Crystal; Space group; Case; Theory; Remark; Result; experimental value
HfZrSn2S8; Pm; sheet, 2 layers; rev-vdW-DF2; -; mh* (harmonic average over directions) 0.424 mₑ; -
orthorhombic Ti3CN2(001) slab; Immm; t_film = 9.0 Å; PET-OMAD-S (machine-learned potential); -; specific surface energy 2.83 J/m^2; -
Ni2GeO4; I41/amd; -; DFT-LDA; -; maximum spin magnetic moment on a single atom 1.527 μB; Ni2GeO4 (cubic, Fd-3m): ordered moment = 2.2 μB (for Ni, 4.2 K)
wurtzite InSb; P63mc; -; DFT-LDA; -; "lattice constant a 4.556 Å; c lattice constant 7.499 Å; density ρ 5.829 g/cm3; ⟨dNN⟩ 2.795 Å; minimum atomic pair distance r_min 2.795 Å"; "InSb (P63mc): a = 4.571, c = 7.522 Å (nanostructure, X-ray diffraction); InSb (cubic, F-43m): density = 5.78 g/cm³"
Rb3Bi; P63/mmc; (0001) surface, 11.6 Å film; DFT (PBE); doubtful: the gap is so narrow that the bands may be crossed or inverted; calculated band-gap energy 0.08 eV; -
rhombohedral HfZr3Ni7Ge6; R-3m; -; DFT (PBE); -; "average DOS within approximately ±0.4 eV of the Fermi level 0.765 states/eV per atom; energy of mixing ΔE_mix (reference states: Hf4Ni7Ge6 and Zr4Ni7Ge6, both in space group Im-3m) -0.827 meV/atom"; -
monoclinic ordered In0.75Al0.125Ga0.125N; Cm; -; DFT (PBEsol); -; me* 0.05 mₑ; -
rhombohedral CoNi3Al4; R-3m; -; RPBE; -; average DOS within approximately ±0.4 eV of the Fermi level 0.519 states/eV per atom; -
ZnSiAsBi; R3m; (11-20) surface, 6.2 Å film; DFT (PBEsol); -; "⟨dNN⟩ 2.441 Å; extent of the slab's atomic coordinates along the surface normal 4.609 Å; minimum atomic pair distance r_min 2.334 Å"; -
rock salt yttrium monosulfide; Fm-3m; -; SevenNet-0 (machine-learned potential); -; "shear modulus (VRH average) 28.39 GPa; Young's modulus E in the Hill approximation 77.27 GPa; elastic stiffness constant C11 192.6 GPa; elastic stiffness constant C12 42.68 GPa; elastic stiffness constant C44 12.78 GPa"; shear modulus = 48.9 GPa (from the elastic constants, on a single crystal), Young's modulus = 125.5 GPa (single crystal, isotropic average of ultrasonic single-crystal elastic constants), C11 = 250 GPa, C12 = 20 GPa, C44 = 30 GPa
trigonal ScAl5N6; P31m; -; DFT (PBE); -; me* 1.10 mₑ; -
tetragonal TiSnO4(100) slab; I-4m2; t_film = 3.8 Å; rigid-ion Morse (force field); -; specific surface energy 1.59 J/m^2; -
Al3As2Sb; P3m1; -; MACE-MPA-0 (machine-learned potential); -; ΔEf -0.35 eV atom⁻¹; -
HfZr2CN2; P3m1; V substituting for Hf, 1 in 4; DFT (PBE); -; "lattice constant a 3.248 Å; c lattice constant 7.944 Å; mean dopant–neighbour distance over the 6 closest atoms 2.266 Å; per-atom volume change ΔV/V0 -1.694 %"; -
orthorhombic ordered W0.75Mo0.25Se2; Pmm2; V_W⁰ (site 3 of 3), 24-atom host supercell; DFT-LDA; -; maximum spin magnetic moment on a single atom 0.000 μB; -
rutile germanium dioxide(110) slab; -; t_film = 12.7 Å; DFT-LDA; -; E_vac − E_CBM 6.96 eV; -